Calculated properties

Within HSE06@PBE, trigonal cadmium zinc sulfide CdZn2S3 in P3m1 (on the lattice of MgZn2S3) is found to have a calculated energy band gap of 2.69 eV.
Within LDA, monoclinic Y2GeSiO7 in Cm (+3% uniaxial strain along [001], other dimensions held) (remark: doubtful) is found to have a harmonic mean of the directional hole effective masses of 3.348 m_0.
Within SevenNet-0 (machine-learned potential), rhombohedral calcium lead sulfide CaPbS2 in R-3m is found to have an incompressibility of 54 GPa.
Experiment gives unstrained GaAs (F-43m) an electron mass of 0.067 m_e (bulk). Within GGA-PBEsol, GaAs (gallium monoarsenide) (on the lattice of GaP) is found to have an electron effective mass m* of 0.29 m_0.
Within GGA-PBEsol, Mn2AuZn in P4/mmm (+3.38% shear strain between [001] and [110]) is found to have a mean NN distance of 2.609 angstrom, a shortest Zn nearest-neighbour distance of 2.595 angstrom and a distance from Zn to its farthest first-shell neighbor of 3.188 angstrom.
Within GGA-PBE, rhombohedral magnesium zinc oxide Mg6ZnO7 in R-3m (+1.6% uniaxial strain along [0001], other dimensions held) is found to have a mean NN distance of 2.137 angstrom, a shortest Mg nearest-neighbour distance of 2.122 angstrom and a distance from Mg to its farthest first-shell neighbor of 2.140 angstrom.
In experiments on unstrained CsPbBr3 (Pnma), the hole mass is 0.26 m_e (angle-resolved photoelectron spectroscopy). Within PBE+SOC, cubic CsPbBr3 in Pm-3m (+1.5% shear strain between [001] and [110]) is found to have a harmonic mean of the directional hole effective masses of 0.118 m_0, a ΔE vs. the undeformed cell of 0.125 meV/atom and a shearing stress of 0.061 GPa.
rhombohedral GeTiO3 in R-3 (-2% biaxial strain in the (0001) plane) was studied in rev-vdW-DF2, where its a-axis length equals 4.910 angstrom, its ρ equals 4.050 g cm⁻³, its mean NN distance equals 1.911 angstrom, its shortest O nearest-neighbour distance equals 1.899 angstrom and its distance from O to its farthest first-shell neighbor equals 2.010 angstrom.
C49 hafnium disilicide in Cmcm was studied in r2SCAN+SOC (remark: doubtful: it includes the strain energy of another functional's geometry), where its formation energy equals -0.56 eV per atom.
rhombohedral AgCoO2 (silver cobaltite) in R-3m was studied in PET-OMat-S (machine-learned potential), where its atomic volume equals 10.7 Å³ per atom.
Within GGA-PBE, Mg3ZnO4 in R-3m is found to have a Voigt–Reuss–Hill shear modulus of 108.5 GPa, a polycrystalline Young's modulus (Hill) of 264.4 GPa and a ΔE (vs. C2/m phase) of 3.65 meV/atom.
Within SevenNet-l3i5 (machine-learned potential), Ta4CrC5 in R-3m is found to have an elastic tensor component C44 of 171.3 GPa.